La3AgAl3Sn2 intermetallic (P-62m) by DFT (r2SCAN) -> volume 25.6 Å3/atom
Ba3Mn2PuO9 (P-3m1) by r2SCAN+U -> volume 13.6 Å3/atom
Cs2CoPd2S4 (Fmmm) by r2SCAN+rVV10 -> volume 25.4 Å3/atom
silver palladium bromide Ag5PdBr8 (I-4) by r2SCAN+rVV10 -> volume 25.1 Å3/atom
Rb(UO2)2(C2O4)2(OH)·2H2O (P21/m) by r2SCAN+U -> volume 13.7 Å3/atom
Ba2AgGa (P4/mmm) by DFT (r2SCAN) -> volume 33.9 Å3/atom
K3CeU3S8 (R-3m) by r2SCAN+rVV10 -> volume 28.5 Å3/atom
K3TeO4F (P-43m) by DFT (r2SCAN) -> volume 20.2 Å3/atom
Hf3VTe8 (R-3m) by r2SCAN+rVV10 -> volume 30.5 Å3/atom
niobium cobalt germanide Nb2Co3Ge (P63/mmc) by DFT (r2SCAN) -> volume 13.7 Å3/atom
yttrium zirconium antimonide YZrSb (P4/nmm) by r2SCAN+rVV10 -> volume 25.3 Å3/atom
yttrium magnesium sulfide Y2MgS4 (Pnma) by DFT (r2SCAN) -> volume 24.7 Å3/atom
sodium calcium bromide Na6CaBr8 (Fm-3m) by r2SCAN+rVV10 -> volume 27.4 Å3/atom
hafnium nitride Hf2N (P42/mnm) by DFT (r2SCAN) -> volume 15.4 Å3/atom
MgSn intermetallic (Pmmn) by DFT (r2SCAN) -> volume 24.2 Å3/atom
Zr5Ru6Zn intermetallic (Immm) by DFT (r2SCAN) -> volume 16.6 Å3/atom
Y5Ru2In intermetallic (I4/mcm) by DFT (r2SCAN) -> volume 25.5 Å3/atom
Pb (Im-3m) by DFT (r2SCAN) -> volume 31.0 Å3/atom; vs experimental value: Pb (Fm-3m): volume 30.33 Å³/atom (diffraction)
ScMg2 (P6/mmm) by DFT (r2SCAN) -> volume 23.4 Å3/atom
lithium barium uranium selenide Li2Ba2USe5 (C2/m) by r2SCAN+rVV10 -> volume 27.2 Å3/atom
Fe3AuO (Cmcm) by DFT (r2SCAN) -> volume 12.5 Å3/atom
KAtO3 (R3m) by DFT (r2SCAN) -> volume 16.8 Å3/atom
K2PuO4(O2) (C2/m) by DFT (r2SCAN) -> volume 18.6 Å3/atom
Ce4Te3S4 (C2/m) by r2SCAN+rVV10 -> volume 31.1 Å3/atom
MgNiAl5 (P4/mmm) by DFT (r2SCAN) -> volume 16.1 Å3/atom
Mg12AgIn3 intermetallic (P4/mmm) by DFT (r2SCAN) -> volume 21.6 Å3/atom
cobalt germanide Co3Ge2 (Cmcm) by DFT (r2SCAN) -> volume 12.5 Å3/atom
potassium sodium magnesium bromide K3Na3MgBr8 (R-3m) by r2SCAN+rVV10 -> volume 31.0 Å3/atom
potassium radium uranium oxide K3Ra2UO6 (C2/m) by r2SCAN+U -> volume 20.2 Å3/atom
Ta4W3Fe (Pmmm) by DFT (r2SCAN) -> volume 16.2 Å3/atom
Tl3Y2SbSe6 (C2/m) by r2SCAN+rVV10 -> volume 28.5 Å3/atom
lanthanum yttrium germanide La3Y2Ge3 (P63/mcm) by DFT (r2SCAN) -> volume 28.4 Å3/atom